Computed values

We ran r2SCAN on BaSb₂O₆ (barium antimonate) (P3̄1m, No. 162) and found that its depth of the self-trapped hole's level is 2.70 eV and its hole self-trapping energy is 1.01 eV. When BeB2C2 (Pmmn) (atoms: as cut) is calculated with DD-RSH-CAM, the computed band gap by DD-RSH-CAM is 1.27 eV. When GaTm₂Ge (P2₁/m, No. 11) is calculated with r2SCAN, the bulk modulus is 86 GPa. We ran r²SCAN+rVV10 on Sn₂Bi₂S₅ (Pnma, No. 62) and found that its formation energy is -0.45 eV/atom. We ran G0W0 with the Bethe-Salpeter equation (from r²SCAN) on Ca₃SbBO₃ (P6₃/mmc, No. 194) (remark: estimated for the indirect exciton, with the direct one at 3.42 eV) and found that its computed optical gap by G0W0 and the Bethe-Salpeter equation is 3.20 eV. We ran r²SCAN+rVV10 on InWO4 (P-1) and found that its formation energy is -2.09 eV/atom. When a neutral Cd-site vacancy in CdK₂Te₂ (Ibam, No. 72) is calculated with r²SCAN+rVV10, the change of the net moment by a vacancy is 0.00 μB. We ran r2SCAN on Pd₄Mg₃Sb (R3̄m, No. 166) and found that its adsorption energy of OH by r2SCAN is -1.18 eV, its adsorption energy of OOH by r2SCAN is 2.51 eV and its adsorption energy of OH less that of OOH by r2SCAN is -3.686 eV. When NbNiB2 (Pnma) is calculated with r2SCAN, the formation energy is -0.67 eV/atom. We ran PBE0 on MoSn₃Zn₄P₁₆O₄₈ (P1, No. 1) (remark: the magnetic order is undecided) and found that its magnetic moment is 0.06 μB/atom. When interstitial S in Ni8GeSi7 (P-1) is calculated with r2SCAN, the volume that one added S atom takes up is 24.7 Å³ and the change of the cell's net moment with one S atom added is 0.00 μB. When Os (osmium) (P6₃/mmc, No. 194) is calculated with r2SCAN, the density is 22.54 g/cm³, the cohesive energy is 8.04 eV/atom and the states at Fermi level is 0.582 per eV per atom. In experiments on Os (P63/mmc), the density is 22.59 g/cm³ (hcp, 298 K) and the cohesive energy is 189 kcal/mol, or 8.2 eV per atom. We ran r2SCAN on OsEr₂(201) surface (Pnma, No. 62) and found that its work function is 3.06 eV. When a Sn dopant on a Bi site in Sc₃BiS₆ (P2₁/m, No. 11) is calculated with the study of a defect in HSE06 (with r²SCAN's lattice and size correction), the defect's donor level by HSE06, below the conduction-band bottom is 1.88 eV, the defect's acceptor level by HSE06, above the valence-band top is 0.53 eV and the defect's deepest level by HSE06, from the nearer band edge is 0.53 eV. When InCuTeS(101) surface (I2₁2₁2₁, No. 24) is calculated with HSE06, as a correction to r²SCAN+rVV10 (remark: from the mean of two faces 0.4 eV apart; about 0.3 eV less on a face of like energy), the ionisation energy by HSE06 is 5.48 eV and the electron affinity by HSE06 at the most stable face is 4.47 eV. We ran r2SCAN on ordered VW₀.₅Mo₀.₅(221) surface (Fm3̄m, No. 225) and found that its surface energy is 3.24 J/m2. When NbTi₅C₃ (C2/m, No. 12) is calculated with r2SCAN (remark: with most of the surface rearranged), the elongation of the equilibrium shape is 1.16, the flatness of the equilibrium shape is 1, the share of the equilibrium shape on its main form of face is 25 %, the mean surface energy of the equilibrium shape is 2.588 J/m², the formation energy of a 5 nm particle is -0.437 eV per atom and the sphericity of the equilibrium shape is 0.94. We ran r2SCAN on Ga₇BN₈(021) surface (Cm, No. 8) and found that its surface energy is 1.65 J/m2. We ran HSE06 on columbite-type magnesium niobate and found that its computed least direct gap is 5.20 eV and its computed band gap with spin-orbit coupling is 5.20 eV. As measured, it has an optical gap of 4.2 eV (single crystal, 15 K, optical absorption edge). When CaSrGe(100) surface (Pnma, No. 62) is calculated with r2SCAN, the ionization potential is 2.24 eV. We ran r2SCAN on Nd₃WO₉B (P6₃, No. 173) (remark: 4f moments left out) and found that its magnetic moment is 0.00 μB/atom. When Rh₂Sr₃Sb₃ (Cmcm, No. 63) is calculated with r²SCAN+rVV10, the density is 6.58 g/cm³, the energy above competing phases is 50 meV/atom, the cohesive energy is 4.15 eV/atom and the states at Fermi level is 0.58 per eV per atom. When CuNb₂ (I4/mmm, No. 139) is calculated with r2SCAN, the mean surface energy of the equilibrium shape is 2.205 J/m², the share of the equilibrium shape on its main form of face is 29 %, the flatness of the equilibrium shape is 1.09, the elongation of the equilibrium shape is 1, the sphericity of the equilibrium shape is 0.97 and the formation energy of a 5 nm particle is 0.446 eV per atom. When Ti₃Sr₄O₁₀ (I4/mmm, No. 139) is calculated with HSE06, the computed least direct gap is 3.71 eV. When Cd₃RhK(010) surface (Imma, No. 74) is calculated with r2SCAN, the work function is 2.89 eV. When HgPd₂Cs₂ (Immm, No. 71) is calculated with r2SCAN, the shear modulus is 13 GPa and the Young's modulus is 34 GPa. We ran r2SCAN on OsInSr₂O₆ (P2₁/c, No. 14) and found that its bulk modulus is 163 GPa. When Zn4TeSe3 (R3m) is calculated with r²SCAN+rVV10, the binding energy of a hydrogen-like donor is 18.5 meV, the orbital radius of a hydrogen-like donor is 39.9 Å and the static permittivity that screens a point charge is 9.8. We ran r²SCAN+rVV10 on CuPt-type In₀.₅Ga₀.₅P and found that its volume is 22.8 Å³/atom. We ran r²SCAN+rVV10 on InYb₂Ge₂ (P4/mbm, No. 127) and found that its formation energy is -0.76 eV/atom. We ran r²SCANh on Nb₁₂InBi₃O₃₆ (Cm, No. 8) and found that its computed band gap is 3.47 eV. When CuMnZr₄ (P4/mcc, No. 124) is calculated with r2SCAN, the elongation of the equilibrium shape is 1.02 and the flatness of the equilibrium shape is 1.